Simulation summary

RhTi2 [I4/mcm]
functional: optB88-vdW
average volume per atom: 16.5 A^3/atom

Hf5P5O2 [C2/m]
functional: GGA-PBEsol
average volume per atom: 16.0 A^3/atom

Mn2Pt2Co3 [I4/mmm]
functional: GGA-PBE
average volume per atom: 12.3 A^3/atom

AlGaIn4Sb6 [Cm], uniaxially strained by +1% along [100]
functional: PET-OMat-S+D3(BJ) (machine-learned potential)
average volume per atom: 33.0 A^3/atom

B2Te5 [I4/m]
functional: GGA-PBEsol
average volume per atom: 25.4 A^3/atom

Cd3SeTe2 [Imm2], ε_biax = +0.75% in the (010) plane
functional: r²SCAN
average volume per atom: 33.3 A^3/atom

Hf3GeO8 [Pm-3m]
functional: PBE+U
average volume per atom: 10.6 A^3/atom

IrRu4W [Amm2]
functional: revTPSS
average volume per atom: 13.8 A^3/atom

MoCoAl10 [R-3], +1.6% biaxial strain in the (0001) plane
functional: EAM (force field)
remark: doubtful: it relaxed to a cell whose proportions differ from the given one's by over 8%
average volume per atom: 16.6 A^3/atom

vacancy-ordered double perovskite rubidium hexabromostannate [Fm-3m], ε_biax = -0.75% in the (001) plane
functional: GGA-PBEsol
average volume per atom: 33.1 A^3/atom

Zn (zinc) [R-3m]
functional: PBE+D3
average volume per atom: 14.9 A^3/atom
measured: Zn (P63/mmc): volume 15.21 Å³/atom (diffraction)

tetragonal strontium stannate [I4/mcm], ε_biax = -3% in the (100) plane
functional: GGA-PBEsol
average volume per atom: 12.8 A^3/atom
measured: unstrained SrSnO3 (Pnma): volume 13.13 Å³/atom (diffraction)

Hf3Zr3AlPb [R-3]
functional: GGA-PBEsol
average volume per atom: 21.0 A^3/atom

ordered CdCl1.5Br0.5 [P3m1]
functional: LDA
average volume per atom: 23.7 A^3/atom

inverse perovskite LiSrH3 [Pm-3m]
functional: GGA-PBE
average volume per atom: 11.2 A^3/atom

Ga2InN3 [Cm], ε_biax = +1% in the (100) plane
functional: GFN1-xTB (tight binding)
average volume per atom: 14.4 A^3/atom

VTiZr2Si4 [Pmm2], 9 GPa
functional: GGA-PBEsol
average volume per atom: 14.9 A^3/atom

MnCoPtNi5 [Pmmm], -1.5% biaxial strain in the (001) plane
functional: PET-OMat-S (machine-learned potential)
average volume per atom: 11.5 A^3/atom

Nb3TaC2N2 [Cm]
functional: PET-OMat-S (machine-learned potential)
average volume per atom: 13.1 A^3/atom

Sc3C2F [P-3m1]
functional: r²SCAN
average volume per atom: 13.2 A^3/atom

NbPtSe2Te2 [Pm]
functional: PBE+D3(BJ)
average volume per atom: 22.6 A^3/atom

MnP-type nickel monosilicide [Pnma], 20 GPa
functional: r²SCAN
average volume per atom: 10.9 A^3/atom
measured: NiSi (Pnma) at ambient pressure: volume 12.09 Å³/atom (diffraction)

HfGe4SiN8 [R3m], ε_biax = +0.8% in the (10-10) plane
functional: r²SCAN
average volume per atom: 10.4 A^3/atom

PdNi [R-3m], -1% uniaxial strain along [11-20]
functional: GGA-PBE
average volume per atom: 13.3 A^3/atom